{"compound": "SnGe", "space_group": "P3m1", "system": "Pb_Ge (site 1 of 3), on 1 of 12 sublattice sites", "method": "r2SCAN+rVV10", "N(E) within ~0.4 eV of EF [states/eV per atom]": 0.129}
{"compound": "Nb2MoW3", "space_group": "P3m1", "method": "PBEsol", "remark": "doubtful: it includes the strain energy of another functional's geometry", "alloy formation enthalpy from the P3̄m1 parent compounds NbMo₂ and NbW₂ [meV per atom]": 0.072}
{"compound": "Al₂PAs", "space_group": "P3m1", "system": "neutral Hᵢ, 36 atoms/cell", "method": "PBEsol", "remark": "doubtful", "net spin magnetisation per cell [μB]": 0.250, "maximum atom-resolved spin moment [μB]": 0.031}
{"compound": "(100) HfSnO₄ surface", "space_group": "P4̄2₁m", "system": "d_slab = 9.7 Å", "method": "PBEsol", "remark": "doubtful: it includes the strain energy of another functional's geometry", "surface energy σ [J m⁻²]": 1.37}
{"compound": "SiO₂", "space_group": "P6₃22", "method": "PBE", "me* [m_0]": 0.56, "measured": "SiO2 (amorphous): electron mass 0.5 m_e (film, tunnelling effective mass, thermally grown thin oxide, Fowler-Nordheim tunnelling)"}
{"compound": "monoclinic HfO2", "space_group": "P21/c", "system": "(010) surface, 10.4 Å film", "method": "PBEsol", "surface energy σ [J m⁻²]": 2.74}
{"compound": "alpha-CdSO4", "space_group": "Pmn21", "system": "(100) surface, 13.0 Å film", "method": "LDA", "remark": "doubtful: it includes the strain energy of another functional's geometry", "surface energy σ [J m⁻²]": 0.56}
{"compound": "RbMg₄ScAs₄", "space_group": "P2/m", "method": "PBEsol", "computed width of the largest electronic gap close to EF [eV]": 0.381, "computed occupied-unoccupied gap [eV]": 0.381}
{"compound": "Al₃In", "space_group": "R3̄m", "system": "neutral Hᵢ, 36-atom supercell at -1.5% equibiaxial strain parallel to (111), In-rich growth conditions", "method": "PBE", "defect formation enthalpy ΔHf [eV]": 0.59}
{"compound": "NiMg", "space_group": "Pm-3m", "system": "(110) surface, 8.5 Å film", "method": "LDA", "workfunction [eV]": 3.76}
{"compound": "Bi₃Sb₃SeS₂Te₆", "space_group": "Cm", "method": "revPBE+D3(BJ)", "computed band gap [eV]": 0.15}
{"compound": "(112̄0) rosiaite-type CaSb₂O₆ surface", "system": "d_slab = 5.3 Å", "method": "revTPSS", "remark": "doubtful: it includes the strain energy of another functional's geometry", "surface energy σ [J m⁻²]": 1.30}
{"compound": "(100) AgBiSCl₂ surface", "space_group": "Cmcm", "system": "d_slab = 8.0 Å", "method": "PBE", "computed band gap [eV]": 1.47}
{"compound": "Hf₂ZrTiCl₁₆", "space_group": "P1", "method": "LDA", "remark": "doubtful: it includes the strain energy of another functional's geometry", "alloy formation enthalpy from the P1̄ parent compounds HfZrCl₈ and HfTiCl₈ [meV per atom]": 0.573}
{"compound": "FeCoSi", "space_group": "P3̄m1", "system": "Ga_Fe (site 2 of 2), doped with 25% gallium, biaxially strained by -1.2% in the ordered crystal's own (0001) plane", "method": "PBEsol", "N(E) within ~0.4 eV of EF [states/eV per atom]": 0.675, "spin polarization near the Fermi level [%]": 2.77, "net spin magnetisation per cell [μB]": 6.909, "maximum atom-resolved spin moment [μB]": 2.688}
{"compound": "antifluorite Li₂Se", "system": "As_Se, on 1 of 16 sublattice sites", "method": "SevenNet-l3i5 (machine-learned potential)", "energy of substitution [eV]": 2.20}
{"compound": "(112̄0) SnSi₂Ge₃ surface", "space_group": "P3m1", "system": "hydrogen-terminated film, 8.0 Å thick", "method": "PBEsol", "computed band gap [eV]": 1.09}
{"compound": "In4AlP5", "space_group": "Cm", "method": "PBE", "a-axis length [Å]": 7.184, "length of lattice vector b [Å]": 4.148, "c [Å]": 17.11}
{"compound": "Bi₂Sb₂S₃Te₃", "space_group": "Cm", "method": "r2SCAN+D3(BJ)", "a-axis length [Å]": 7.177, "length of lattice vector b [Å]": 4.143, "c [Å]": 19.77}
{"compound": "Ge₂BiSbTe₅", "space_group": "Cm", "method": "PBEsol", "formation energy per atom [eV atom⁻¹]": -0.08}
{"compound": "WMoS₂Se₂", "space_group": "P6̄m2", "system": "neutral V_Se, 24-atom supercell, -1.5% in-plane biaxial strain, (0001)-oriented in the ordered crystal's frame, pure-element reservoirs", "method": "PBE", "remark": "doubtful: it includes the strain energy of another functional's geometry", "defect formation enthalpy ΔHf [eV]": 1.97}
{"compound": "ScIn₂GaO₆", "space_group": "R3", "system": "Sn_Sc, on 1 of 4 sublattice sites", "method": "revTPSS", "computed width of the largest electronic gap close to EF [eV]": 1.714, "computed occupied-unoccupied gap [eV]": 0.000}
{"compound": "Au₅Ag", "system": "(100) surface slab, around 14 Å thick, {111} surface in the parent cubic setting", "method": "PBE", "N(E) within ~0.2 eV of EF [states/eV per atom]": 0.292}
{"compound": "(001) MgTa₂O₆ surface", "space_group": "P4₂/mnm", "system": "d_slab = 18.4 Å", "method": "PBE0@PBE", "computed band gap [eV]": 5.36, "measured": "bulk MgTa2O6 (P42/mnm): band gap 4.28 eV (absorption edge in optical transmission)"}
{"compound": "PbSnSe₂", "space_group": "R3̄m", "method": "PBE", "computed occupied-unoccupied gap [eV]": 0.101}
{"compound": "L12 PdPt₃", "method": "WC", "remark": "doubtful", "N(E) within ~0.4 eV of EF [states/eV per atom]": 1.511, "alloy formation energy referenced to the Fm3̄m phases of platinum and palladium [meV per atom]": -23.21}
{"compound": "Na₂Cd₃Se₃S", "space_group": "R3m", "method": "PBEsol", "mh* (harmonic average over directions) [m_0]": 0.322, "alloy formation enthalpy from the P4̄3m parent compounds Na₂Cd₃S₄ and Na₂Cd₃Se₄ [meV per atom]": -0.295}
{"compound": "NiFe", "system": "(101) surface slab, ~10 Å slab cut parallel to {111} of the cubic parent structure, with Ru occupying the outermost Fe sites", "method": "PBEsol", "magnetization M [μ_B/atom]": 1.22}
{"compound": "NiCuAl3", "space_group": "P-3m1", "system": "Li substituting for Cu, 1 in 6", "method": "r²SCAN", "N(E) within ~0.4 eV of EF [states/eV per atom]": 0.191}
{"compound": "(101̄0) TiNi₂Al₃ surface", "space_group": "P3̄m1", "system": "d_slab = 7.2 Å", "method": "r2SCAN+rVV10", "N(E) within ~0.2 eV of EF [states/eV per atom]": 0.852}
{"compound": "MoWSe4", "space_group": "C2/m", "system": "sheet, 2 layers", "method": "HSE06@PBE", "computed Eg (direct) [eV]": 1.804, "measured": "bulk MoWSe4 (alloy, P63/mmc): smallest direct gap 1.6 eV (80 K, reflectance)"}
{"compound": "LuH₂", "system": "(111) surface slab, ca. 14 Å thick, outermost hydrogen exchanged for nitrogen", "method": "PBE", "N(E) within ~0.2 eV of EF [states/eV per atom]": 0.613}